DFT results

Hf<sub>2</sub>BiNaO<sub>6</sub> (R3) by SevenNet-0 (machine-learned potential) => lowest zone-center optical phonon frequency (negative if imaginary) 101.0 cm-1
Ga<sub>2</sub>InSb<sub>3</sub> (P6<sub>3</sub>mc) by N12 => lowest zone-center optical phonon frequency (negative if imaginary) 21.88 cm-1
NbAlO<sub>4</sub> (I-4m2), -1% biaxial strain in the (001) plane by DFT-r2SCAN => lowest zone-center optical phonon frequency (negative if imaginary) 187.4 cm-1, average κ<sub>L</sub> at 300 K 14.77 W m⁻¹ K⁻¹, phonon thermal conductivity κ<sub>ph</sub> in the plane normal to c at 300 K 17.09 W m⁻¹ K⁻¹, c-axis κ<sub>lat</sub> at 300 K 10.12 W m⁻¹ K⁻¹, lattice thermal conductivity (κ<sub>xx</sub> + κ<sub>yy</sub> + κ<sub>zz</sub>)/3 at 300 K with one isotope per element 14.77 W m⁻¹ K⁻¹ [lab value: unstrained NbAlO4 (C2/m): thermal conductivity 2 W/(m K) (polycrystal, 90.6% dense, 298 K, laser flash with DSC heat capacity)]
CoGe2 (Fm-3m) by HISS => lowest zone-center optical phonon frequency (negative if imaginary) 188.8 cm-1
AlZrSc (P4/nmm) by DFT-PBEsol => lowest zone-center optical phonon frequency (negative if imaginary) 81.61 cm-1, basal-plane resistivity due to electron-phonon scattering at 300 K 32.19 μΩ-cm, phonon contribution to the c-axis resistivity at 300 K 101.4 μΩ-cm, electron-phonon interaction constant lambda 0.325, electron mean free path at 300 K 4.716 nm
Sn<sub>2</sub>Ge<sub>2</sub>SSe<sub>3</sub> (R3m), -1.5% uniaxial strain along [11-20] by MACE-MPA-0 (machine-learned potential) => lowest zone-center optical phonon frequency (negative if imaginary) 39.80 cm-1
ZnPb<sub>2</sub>HgTe<sub>4</sub> (C2/m) by DFT-PBEsol => lowest zone-center optical phonon frequency (negative if imaginary) 31.23 cm-1
MgPd5As (P4/mmm) by DFT-HSE06 => lowest zone-center optical phonon frequency (negative if imaginary) 87.35 cm-1